Calculated properties

Formula  Symmetry  Case  observed  Functional  Remark  Computed smallest direct band-gap energy E_g,dir [eV]
barium chromate (BaCrO4)  Pnma  on the r2SCAN structure  band gap = 2.63 eV (powder, UV-visible diffuse reflectance)  GLLB-SC  -  4.21
IrSe2  Pnma  on the r2SCAN structure  -  LC-ωPBE  -  5.17
CaTaO2N  Pmc21  on the r2SCAN structure  CaTaO2N (perovskite, Pnma): optical gap = 2.4 eV (powder, from absorption onset wavelength, diffuse reflectance)  HSE06 with spin-orbit coupling  -  2.70
Li2WO3(TeO3)  P21/c  on the r2SCAN structure  -  QSGW with the vertex  -  6.43
Ru2Ge3  P-4c2  -  band gap = 0.34 eV (tetragonal high-temperature phase, high-temperature phase, gap derived from resistivity, resistivity vs temperature)  HSE06+D3  -  0.73
LiEuPSe4  Ama2  -  optical gap = 2.0 eV (at an unstated temperature)  r2SCAN  -  0.15
α-cadmium phosphide  -  on the r2SCAN structure  band gap = 0.55 eV (tetragonal, low (cryogenic) temperature)  r²SCANh  -  0.82
tetragonal thallium indium ditelluride  -  -  -  optB88-vdW  -  0.69
KAg2PS4  I-42m  -  -  HSE06  -  3.06
cubic vanadium monoxide  -  -  -  revTPSS  -  0.91
Li2In2SiSe6  Cc  -  band gap = 2.54 eV (powder)  PBE0  -  3.18
KAsSe2  Cc  on the r2SCAN+rVV10 structure  -  G0W0@r²SCAN  -  2.97
alpha-zirconium tungstate  -  -  optical gap = 4.0 eV (at an unstated temperature)  PBE  -  3.71
barium sulfate (BaSO4)  Pnma  -  -  revPBE+D3  -  6.35
Sm4GaSbS9  Aea2  -  band gap = 2.23 eV (orthorhombic)  vdW-DF2  4f levels left out  2.06
monazite-type strontium selenate  -  on the r2SCAN structure  -  QSGW  -  8.78
zinc bromide (ZnBr2)  I41/acd  -  -  RPBE  it relaxed far from the starting structure  3.57
LiZnN  F-43m  on the r2SCAN structure  band gap = 1.91 eV (at an unstated temperature)  DD-RSH-CAM with spin-orbit coupling  -  2.26
CaC2  I4/mmm  -  -  r²SCAN+D3  -  2.68
tungsten tetrachloride (WCl4)  C2/m  -  -  AM05  -  0.48
chalcopyrite lithium gallium telluride  I-42d  on the r2SCAN+rVV10 structure  band gap = 2.31 eV (chalcopyrite)  HISS  -  2.98
cesium tin(IV) iodide (Cs2SnI6)  Fm-3m  -  -  r²SCAN0  -  1.90
InSb2Se4Br  C2/m  -  band gap = 1.35 eV (UV-vis diffuse reflectance)  PBE  -  1.15
alpha-MoO3  Pnma  on the r2SCAN+rVV10 structure  MoO3 (orthorhombic alpha-MoO3, Pnma): smallest direct gap = 3.2 eV (nanostructure, diffuse reflectance spectroscopy)  an optimally tuned hybrid with spin-orbit coupling  -  4.52